ordered W0.75Mo0.25Se2 (P-6m2); PBE+D3(BJ); a-axis lattice constant: 3.278 Å; length of lattice vector c: 25.53 Å
Bi2Sb2Se3TeS2 (Pm), 2D sheet, 2 layers; MACE-MPA-0+D3(BJ) (machine-learned potential); cleavage energy: 0.37 J/m2
ordered ZrBr1.5Cl2.5 (P1); PBE+D3(BJ); average nearest-neighbor distance for bromine atoms: 2.535 Å
Cd3STe2 (I-4m2); DFT (PBE); atomic volume: 32.7 A^3/atom
YAuTi2O6 (Pmn21); MACE-MPA-0 (machine-learned potential); E_f: -2.72 eV per atom
rutile VO2; DFT (PBEsol); near-Fermi-level density of states (DOS, window half-width ≈ 0.4 eV): 0.537 states/eV per atom; spin polarization near the Fermi level: 71.44 %; max. atomic spin moment m_s: 1.016 μ_B
fcc Ag; DFT (PBEsol) (remark: doubtful); near-Fermi-level density of states (DOS, window half-width ≈ 0.4 eV): 0.299 states/eV per atom
Co-Cu-Al compound CoCuAl (F-43m), (110) slab, 5.8 Å film; PET-OMat-S (machine-learned potential); surface energy γ: 1.33 J/m2
rock-salt ScP (001) surface (Fm-3m), 10.5 Å film; PW91 (remark: doubtful: it includes the strain energy of another functional's geometry); surface energy γ: 0.72 J/m2
rhombohedral Bi (R-3m), (11-20) surface, 13.7 Å film; DFT (PBE); near-Fermi-level density of states (DOS, window half-width ≈ 0.2 eV): 0.315 states/eV per atom
ordered AlTe0.5Se0.5, neutral Se vacancy in a sheet, 36-atom cell; HSE06@PBE (remark: doubtful); EA: 4.01 eV
Si3C2Ge (Imm2), (100) surface, 8.1 Å film; DFT (PBE); EA: 4.89 eV
beta-Ga2O3 (100) surface (C2/m), 11.9 Å film; PBE+D4; EA: 4.77 eV; vs expt.: electron affinity = 4 eV (single crystal, (100) face, photoemission spectroscopy)
Bi4SSe3Te2 (C2/m), 2D sheet, 2 layers; PBE+D4; calculated band gap: 0.42 eV
ZnSnO2 (zinc tin oxide) (Cm); DFT (PBEsol); average distance between Zn and its 4 nearest neighbours: 2.077 Å
YB6 (yttrium boride) (Pm-3m), (111) slab, 9.5 Å film; DFT (PBE); surface energy γ: 1.32 J/m2
antifluorite Ir2P, Te at the P position, 1 in 8; optB88-vdW (remark: doubtful: it includes the strain energy of another functional's geometry); substitution energy E_sub: 3.85 eV
LaFe4P12 (Im-3), Ni substituting for Fe, 25% Ni; DFT (PBE) (remark: doubtful); near-Fermi-level density of states (DOS, window half-width ≈ 0.4 eV): 0.224 states/eV per atom
wurtzite MgO (10-10) surface (P6_3mc), 14.3 Å film; HSE03; ionization energy: 6.37 eV; vs expt.: MgO (Fm-3m): ionisation energy = 9.1 eV (UPS)
Hf-Zr-Ni-Sn compound HfZrNi2Sn2 (R3m); PET-OMat-S+D3(BJ) (machine-learned potential); elastic modulus C44: 87.46 GPa
NbTa2O6 (niobium tantalum oxide) (P-3m1), (10-10) slab, 12.6 Å film; DFT (PBE); workfunction: 4.16 eV
Zr-Ag compound Zr2Ag (I4/mmm), (001) slab, 12.1 Å film; DFT-LDA; workfunction: 4.01 eV
Ge3Sn2SiN8 (Pm); MACE-MPA-0 (machine-learned potential); Hill-averaged shear modulus G_H: 49.82 GPa; Young's modulus E in the Hill approximation: 132.9 GPa; maximum zone-centre vibrational frequency of the computational cell: 809.1 cm⁻¹
LiB4Ge (Pmmm), neutral B vacancy (site 2 of 2), 24-atom cell, from the pure elements; DFT (PBE); defect formation enthalpy ΔH_f: 0.79 eV
GaP (gallium phosphide) (R-3m), neutral P vacancy, 28-atom cell, Ga-rich; DFT-LDA; defect formation enthalpy ΔH_f: 2.06 eV
Pb2TiSnO6 (lead titanium tin oxide) (I4mm), neutral Sn interstitial, 30-atom cell, from the pure elements; DFT (PBEsol); defect formation enthalpy ΔH_f: 7.06 eV
ordered In0.8Ga0.2Sb (11-20) surface (R3m), 9.3 Å film; r2SCAN meta-GGA; ionization energy: 4.80 eV
ordered Sn0.5Ge0.5 (10-10) surface (P6_3mc), 3.7 Å film, hydrogen-capped; DFT-LDA; EA: 3.72 eV
ordered InTe0.5Se0.5 (R3m), 2D sheet, 2 layers; PBE+D3(BJ); cleavage energy: 0.32 J/m2
Ag-Cu-Al compound AgCuAl (P3m1); EAM (force field); elastic modulus C44: 32.80 GPa; ν_H: 0.360; longitudinal sound speed in the polycrystalline material: 4.874 km/s; S-wave velocity of the polycrystalline material: 2.282 km/s; θ_D^el: 307.6 K
NaLi2TlTe3 (sodium lithium thallium telluride) (P4/mmm); DFT-LDA (remark: doubtful: it includes the strain energy of another functional's geometry); E_f: -0.47 eV per atom
rock-salt YS, neutral Y vacancy, 32-atom cell; DFT (PBE); mean radial displacement of the defect's first coordination shell (positive outward): -0.015 Å; largest displacement of a host atom: 0.015 Å